Within PET-OMat-S (machine-learned potential), CoSc2O [R-3m] (-1% uniaxial strain along [0001]) is found to have a volume of 14.4 Å³/atom.
monoclinic AsCl5 [#12] (external pressure of 1 GPa) was studied in rev-vdW-DF2, where its volume equals 24.8 Å³/atom.
YTaS4 [P2/m] was studied in BEEF-vdW, where its volume equals 25.1 Å³/atom.
tetragonal GdPt3Ge [#99] was studied in OFR2, where its volume equals 18.5 Å³/atom.
orthorhombic Ba3MoN3 [#63] was studied in MACE-MPA-0 (machine-learned potential), where its volume equals 23.1 Å³/atom.
Within SevenNet-l3i5 (machine-learned potential), Cd3BN3 [P4/mmm] is found to have a volume of 14.1 Å³/atom.
hexagonal ScTe [#194] ((10-10) in-plane biaxial strain of +0.75%) was studied in DFT-r2SCAN, where its volume equals 25.6 Å³/atom. When unstrained ScTe (P63/mmc) is measured, the volume is 24.71 Å³/atom (293 K, diffraction).
tetragonal La2RhIn4Ge2 [#139] was studied in MACE-MPA-0 (machine-learned potential), where its volume equals 24.9 Å³/atom.
tetragonal Hf8V [#139] was studied in MACE-MPA-0 (machine-learned potential), where its volume equals 21.6 Å³/atom.
hexagonal La2O3 [P-3m1] was studied in PET-MAD-S 1.6+D3(BJ) (machine-learned potential), where its volume equals 16.1 Å³/atom. When La2O3 (Ia-3) is measured, the volume is 18.62 Å³/atom (diffraction).
monoclinic Zr2Au4Ag3 [#12] was studied in DFT-r2SCAN, where its volume equals 18.2 Å³/atom.
Within CHGNet 0.3.0 (machine-learned potential), CuInTe2 [I-42d] (+2% biaxial strain in the (001) plane) is found to have a volume of 31.2 Å³/atom. Experimentally, unstrained CuInTe2 (I-42d) has a volume of 29.33 Å³/atom (diffraction).